DFT results

Tm2(CN2)3 [C2/m] / hybrid DFT (HSE06) (remark: 4f levels left out) / calculated least direct gap: 3.92 eV
BiO8V2Y [I-4m2] / hybrid DFT (HSE06) / calculated least direct gap: 4.38 eV [measured: Bi0.5Y0.5VO4 (alloy, I41/amd): band gap = 2.7 eV (diffuse reflectance onset)]
As2O3 [R3m] / DFT (r2SCAN) / calculated least direct gap: 3.79 eV [measured: As2O3 (monoclinic, P21/c): band gap = 4.0 eV]
CdCsLaSe3 [Cmcm] / r²SCAN+rVV10 / calculated least direct gap: 2.57 eV
Sb2Se6Sn3 [Pnma] / hybrid DFT (HSE06) / calculated least direct gap: 0.99 eV
cubic LiO2Rh / hybrid DFT (HSE06) / calculated least direct gap: 3.37 eV
I6K3Y [R3] / r²SCAN+rVV10 / calculated least direct gap: 3.96 eV
K2PbF6 (potassium hexafluoroplumbate) [P-3m1] / hybrid DFT (HSE06) / calculated least direct gap: 5.55 eV
α-Cs3Sb2Cl9 [P-3m1] / hybrid DFT (HSE06) / calculated least direct gap: 3.00 eV [measured: Cs3Sb2Cl9 (orthorhombic beta phase, Pnma): optical gap = 2.98 eV (UV-vis diffuse reflectance)]
GeNO2Sc [C2/m] / hybrid DFT (HSE06) / calculated least direct gap: 3.43 eV / density: 4.57 g/cm³
Au2BrI [Cmme] / hybrid DFT (HSE06) / calculated least direct gap: 2.25 eV
ThO2 (thorium dioxide) [Fm-3m] / r²SCAN+rVV10 / calculated least direct gap: 4.96 eV [measured: band gap = 5.4 eV (fluorite (cubic), single crystal, spectroscopic ellipsometry)]
Y2O2Se (yttrium oxyselenide) [P-3m1] / hybrid DFT (HSE06) / calculated least direct gap: 3.38 eV / density: 5.58 g/cm³ / energy above competing phases: -79 meV/atom
AlB4BiGa2O12 [C2] / hybrid DFT (HSE06) / calculated least direct gap: 5.56 eV / calculated band gap with spin-orbit coupling: 4.38 eV
LuTe3Y [R-3] / hybrid DFT (HSE06) / calculated least direct gap: 1.84 eV
KPb2Cl5 (potassium lead chloride) [I4/mcm] / hybrid DFT (HSE06) / calculated least direct gap: 4.80 eV [measured: KPb2Cl5 (monoclinic, P21/c): band gap = 4.79 eV]